Crystal; Space group; Case; Functional; Remark; Result; measured
Hg5Cd2S7; R3m; -; PET-MAD-S 1.6 (machine-learned potential); -; "elastic constant C44 10.02 GPa; polycrystalline Poisson's ratio ν (Hill average) 0.400; isotropic aggregate VP 3.282 km/s; polycrystalline shear wave velocity 1.342 km/s; θD from the mean sound velocity 152.8 K"; -
Co4MoNb; F-43m; under uniaxial strain of +3% in the [111] direction; PBEsol; -; "a 6.614 angstrom; ρ_calc 9.755 g cm⁻³; average nearest-neighbor distance 2.443 angstrom; shortest Nb–X distance (X in the first shell) 2.704 angstrom; longest center-to-vertex distance in the Nb coordination polyhedron 2.873 angstrom; mean transverse strain ε_trans -0.769 %"; -
GaCo3Pr3; Cmcm; -; PBE; -; "a 4.253 angstrom; cell parameter along the b axis 10.35 angstrom; c-axis lattice parameter 13.26 angstrom"; -
Sn2PbCaO6; I-42m; -; PBE+D3; doubtful; harmonic average of the effective mass of holes over crystal directions 1.242 m0; -
Al2GaMn2Ge; P4mm; -1.6% (001) biaxial strain; LDA; -; calculated energy band gap 0.0 eV; -
MoTa; Cmmm; -; PET-OMAD-S (machine-learned potential); without LO-TO splitting; ω_max(Γ) 220 cm-1; -
rock-salt SnP; Fm-3m; -; BLYP; doubtful: it includes the strain energy of another functional's geometry; relative energy E_rel (reference: I4mm structure) 31.24 meV atom⁻¹; -
CoFe2Mn; Pmmm; under uniaxial strain of -0.75% in the [100] direction; PBEsol; -; net spin moment 2.0 μB/atom; -
PbHfSr2O6; Amm2; -; GW (G₀W₀@PBE); -; calculated energy band gap 2.0 eV; -
LuInGa2O6; R3; on the lattice of ScInGa2O6; PBEsol; -; "average nearest-neighbor distance 1.966 angstrom; mean Lu-site bond distance (CN = 6) 2.193 angstrom"; -
V5HfCN5; P3m1; -; GFN1-xTB (tight binding); -; average volume per atom 9 Å^3/atom; -
InScO3; R32; -; LDA; doubtful; harmonic average of the effective mass of holes over crystal directions 1.377 m0; -
HgMgSe2; P3m1; -; PET-OMat-S (machine-learned potential); -; elastic constant C44 13.40 GPa; -
AlSb (aluminium antimonide); -; -; LDA; -; "G_VRH 30.56 GPa; polycrystalline Young's modulus (Hill) 77.66 GPa; elastic constant C11 84.47 GPa; elastic constant C12 42.33 GPa; elastic constant C44 39.22 GPa"; shear modulus = 31.9 GPa, Young's modulus = 83 GPa (polycrystal, 298 K), C11 = 87.69 GPa (zinc blende, 300 K), C12 = 44.27 GPa (single crystal, 300 K), C44 = 40.76 GPa
Sr2HfTiO6; Amm2; +1.2% uniaxial strain along [100]; r2SCAN; -; "a 8.056 angstrom; cell parameter along the b axis 5.696 angstrom; c-axis lattice parameter 5.721 angstrom; ρ_calc 6.295 g cm⁻³; average nearest-neighbor distance 2.098 angstrom; shortest Sr–X distance (X in the first shell) 2.713 angstrom"; -
GeTaCSn; Pmm2; -; PET-OMat-S (machine-learned potential); doubtful: it relaxed to a cell whose proportions differ from the given one's by over 8%; K0 69 GPa; -
WZ indium monophosphide; -; -; GFN1-xTB (tight binding); -; "G_VRH 25.55 GPa; polycrystalline Young's modulus (Hill) 68.10 GPa; elastic constant C11 103.5 GPa; elastic constant C12 51.95 GPa; elastic constant C13 43.35 GPa; elastic constant C33 126.9 GPa"; InP (zincblende, F-43m): shear modulus = 36.5 GPa (isotropic polycrystal average), Young's modulus = 92 GPa (single crystal, 300 K, any direction within (111) plane, derived from measured elastic constants, ultrasound velocity)
anatase titanium(IV) oxide; I41/amd; -; revTPSS; -; average volume per atom 12 Å^3/atom; volume = 12.01 Å³/atom (diffraction)
ZrTiO4; R-3m; at a pressure of 3 GPa; PBE; -; harmonic average of the effective mass of holes over crystal directions 0.648 m0; -
W2Mo2Ru3Rh; Pm; -3.6% uniaxial strain along [100], other dimensions held; r2SCAN; -; "average nearest-neighbor distance 2.648 angstrom; shortest Mo–X distance (X in the first shell) 2.639 angstrom; longest center-to-vertex distance in the Mo coordination polyhedron 2.762 angstrom"; -
Si2CGe; P3m1; under uniaxial strain of +1.6% in the [11-20] direction; GFN1-xTB (tight binding); -; calculated energy band gap 0.0 eV; -
Al2InN3; Cmc21; under uniaxial strain of +0.75% in the [001] direction; r²SCAN+rVV10; -; harmonic average of the effective mass of holes over crystal directions 0.750 m0; -
ZrHf3S8; Pmm2; -; SevenNet-0 (machine-learned potential); -; average volume per atom 20 Å^3/atom; -
Pd2TaHfSi4; Pm; +2% (100) biaxial strain; r2SCAN; -; "longest center-to-vertex distance in the Pd coordination polyhedron 2.946 angstrom; strain perpendicular to the (100) plane -1.603 %"; -